Computed values

Within DFT (r2SCAN), B<sub>12</sub>Pt<sub>3</sub>S<sub>8</sub>(10-11) (space group R-3m) is found to have a surface energy of 0.8 J/m2. CH<sub>3</sub>/Ge<sub>1</sub>Si<sub>1</sub>Ge<sub>1</sub>/H with an electron density of 9×10¹² cm⁻² under 2% compressive strain was studied in our DFT code (LDA, rigid bands), where its Stark shift of the gap equals 0 meV and its capacitance-equivalent thickness equals 1.68 nm. KTe<sub>2</sub>Zr(0001) (space group R-3m) was studied in r2SCAN+rVV10, where its surface energy equals 0.5 J/m2. CeSbZr (space group I4/mmm) was studied in r2SCAN+rVV10, where its density equals 7.19 g/cm³, its energy above competing phases equals 34 meV/atom, its cohesive energy equals 5.26 eV/atom and its states at Fermi level equals 0.81 per eV per atom. CsPd<sub>3</sub>Te<sub>2</sub> (space group P-3m1) was studied in r2SCAN+rVV10, where its volume equals 26 Å³/atom. AsIrOsPTh (space group P4/nmm) was studied in DFT-LDA, where its volume equals 17 Å³/atom. Within our DFT code (PBE), the NV⁻ colour centre in diamond with strain components (−0.28%, −0.28%, +0.14%) is found to have a zero-phonon line of 1.902 eV, a radiative lifetime of 27.7 ns and a Stark dipole along z of 2.95 D. Experimentally, CaSnO3 (Pnma) has a density of 5.572 g/cm³ (perovskite type, X-ray cell volume). calcium stannate (space group Pnma) was studied in DFT (r2SCAN), where its density equals 5.55 g/cm³, its energy above competing phases equals -24 meV/atom and its cohesive energy equals 5.27 eV/atom. half-Heusler RuSbZr was studied in r2SCAN+rVV10, where its density equals 8.36 g/cm³, its energy above competing phases equals 79 meV/atom, its cohesive energy equals 5.81 eV/atom and its states at Fermi level equals 1.31 per eV per atom. Al<sub>3</sub>AuRu<sub>2</sub> (space group P-3m1) was studied in DFT (r2SCAN), where its formation energy equals -0.6 eV/atom. HgN<sub>2</sub>Ti(20-21) (space group P6<sub>3</sub>/mmc) was studied in DFT (r2SCAN), where its surface energy equals 0.9 J/m2. Ge<sub>2</sub>OS<sub>2</sub>Se<sub>4</sub>Sr<sub>2</sub>Zn (space group P-42<sub>1</sub>m) was studied in DFT (r2SCAN), where its calculated band gap equals 2.2 eV. Al<sub>8</sub>Cr<sub>4</sub>Y (space group I4/mmm) was studied in DFT (r2SCAN), where its net magnetic moment equals 0.0 μB/atom. Within DFT (r2SCAN), the (001) surface of TlLaThN2 (space group I4mm) is found to have a surface energy of 0.5 J/m2. Within r2SCAN+rVV10, against HSE06's band edges, a Te<sub>I</sub> center in copper iodide (space group Pbam) is found to have a dopant acceptor level above the valence-band top of 0.98 eV and a defect's deepest level, from the nearer band edge of 0.98 eV. CaH<sub>3</sub>Li (space group P4/mbm) was studied in hybrid DFT (HSE06), where its calculated band gap equals 2.2 eV. Within our DFT code (PBEsol), Si: the Si(001) surface with 1 P and 2 H added, and 2 Si removed, structure 4670b8 is found to have an energy from the start of -0.30 eV. Within VASP (HSE06), the Ge(111) surface with 2/3 ML of I and 1/3 ML of F at a strain of −2% is found to have an ionisation potential of 5.47 eV. Within DFT (r2SCAN), a Vac<sub>Se</sub><sup>×</sup> center in CuScSe<sub>2</sub> (space group P3m1) (Se-rich chemical potentials) is found to have a formation energy of 2.8 eV. ThCr2Si2-type As<sub>2</sub>BaNi<sub>2</sub>(103) (spin-restricted) was studied in DFT (r2SCAN), where its surface energy equals 0.6 J/m2. In the lab, PbCl2 (Pnma) shows a formation enthalpy of -359.5 kJ/mol (at 298 K). Within HSE06+D3, PbCl2 (space group P4/nmm) is found to have a formation energy of -1.3 eV/atom. BClY (space group P-3m1) was studied in r2SCAN+rVV10, where its barrier to sliding equals 1.08 meV/Å². Within DFT (r2SCAN), Cu<sub>2</sub>MgMo<sub>2</sub>Ti<sub>3</sub> (space group P4/mmm) is found to have a formation energy of -0.1 eV/atom. GaAs with an AlAs content of 30% and zinc doping of 10^18 cm⁻³, for a growth temperature of 800 °C and an anion share of 0.5 was studied in VASP (PBEsol with hybrid band edges), where its log10 of the holes per cm³ equals 17.84, its log10 of the compensating charge per cm³ equals 14.16, its log10 of the solubility per cm³ equals 19.57 and its supersaturation equals -0.657 eV. The (110) surface of PtGa (space group P213) was studied in DFT (r2SCAN), where its work function equals 4.8 eV. Within r2SCAN+rVV10, against HSE06's band edges, a H<sub>i</sub> center in Cs<sub>2</sub>H<sub>4</sub>Pd (space group P4<sub>2</sub>/mnm) is found to have a defect's deepest level, from the nearer band edge of 2.00 eV, an interstitial hydrogen's donor level below the conduction-band bottom of 2.00 eV and a defect's acceptor level, above the valence-band top of 3.26 eV. Within our DFT code (PBE), type-A epitaxial NiSi<sub>2</sub> on 3 × 10²⁰ cm⁻³ doped Si with 1/3 phosphorus occupancy in plane 0 is found to have an electron barrier of 0.0999 eV, a work of separation of 2.08 J/m², a Fermi level's depth in the slab's own bands of 0.00 eV and a log10 of the p-type contact resistivity of -8.57 Ω cm². Within HSE06, with the vacuum from r2SCAN+rVV10, the (001) surface of LiTcO2F4 (space group P-421m) is found to have an ionisation energy by HSE06 of 10.08 eV and an electron affinity by HSE06 at the most stable face of 5.68 eV. Within PBEsol interface line-up with HSE06 oxide band edges, TiN/HfO<sub>2</sub> (2.1 nm)/SiO<sub>2</sub> (0.5 nm) gate stack with 2 N in the oxygen plane, 4 Hf in the contact plane and 2 vacancies in the second plane is found to have an effective work function of 4.02 eV. Within DFT (r2SCAN), colquiriite-type CaF<sub>6</sub>GaLi is found to have a calculated band gap of 7.7 eV. As<sub>2</sub>EuIr<sub>2</sub> (space group P4/nmm) was studied in DFT (r2SCAN), where its density equals 12.44 g/cm³, its cohesive energy equals 5.18 eV/atom and its states at Fermi level equals 0.48 per eV per atom. TiN: the TiN(001) surface with 1 Cl, 1 O and 1 H added, and 1 Ti removed, structure 6c2e8c was studied in our DFT code (PBEsol), where its energy from the start equals 1.64 eV.